First-principles data

r²SCAN predicts that PbCdS2 in P4/mmm has a formation energy of -0.6 eV per atom.

OFR2 gives intermetallic Ta5Nb4 in Fmmm, no. 69 a density of states within about 0.2 eV of the Fermi level of 1.359 states/eV per atom.

In the lab, CoFe (wairauite, Pm-3m) shows a density of 8.23 g/cm³ (calculated from X-ray cell). GGA-PBEsol predicts that intermetallic CoFe in P-3m1, no. 164 has a lattice constant a of 3.953 Å, a lattice constant c of 9.706 Å, a density of 8.709 g/cm³ and a mean distance to the nearest neighbour of 2.398 Å.

r2SCAN+rVV10 predicts that Re2 Se5 Sn2 Te3 in P3m1, no. 156 (at 4 GPa) has a lattice constant a of 3.574 Å, a lattice constant c of 25.21 Å, a density of 8.263 g/cm³, a mean distance to the nearest neighbour of 2.682 Å, a shortest distance from Se to its first shell of neighbours of 2.536 Å and a longest distance from Se to its first shell of neighbours of 2.713 Å.

As measured, HfPt3 (P63/mmc) has a volume of 15.83 Å³/atom (diffraction). OFR2 gives Cu3Au-type HfPt3 a volume of 16 Å³ per atom.

SevenNet-0 (machine-learned potential) gives Ga5 In2 P5 Sb2 in R3m, no. 160 a lowest optical phonon at the zone centre (negative if imaginary) of 24.72 cm⁻¹.

AM05 gives lead mercury zinc telluride (Pb2Hg2ZnTe5) in I-4m2, no. 119 a calculated smallest direct gap of 0.903 eV.

PBEsol+DMFT predicts that calcium vanadium oxide (Ca2V3O8) in C2/m, no. 12 has a largest lasting moment of a d shell in the paramagnet of 0.995 μB and a largest instantaneous moment of a d shell of 1.563 μB.

vdW-DF3-opt2 gives HfPd5Al4 in P4/mmm a formation energy of -0.8 eV per atom.

GGA-PBEsol gives Ba4 Bi1 I1 Te2 in I4/mmm, no. 139 a bulk modulus of 28 GPa.

HSE predicts that intermetallic TiNb11 in Cmmm, no. 65 (uniaxially strained by -3% along [100]) has a density of states within about 0.4 eV of the Fermi level of 1.145 states/eV per atom.

MACE-MPA-0 (machine-learned potential) predicts that Nb3TaC3 in R3m has an elastic constant C11 of 472.5 GPa, an elastic constant C12 of 194.1 GPa, an elastic constant C13 of 192.2 GPa, an elastic constant C33 of 398.2 GPa and an elastic constant C44 of -32.84 GPa.